How well do first-principles methods describe ThCr2Si2-type GdIr2Si2?

Lattice constant a: experiment: 4.06 Å (X-ray diffraction) | calculated: PBEsol 4.044 Å
Lattice constant c: experiment: 9.93 Å (X-ray diffraction) | calculated: PBEsol 9.96 Å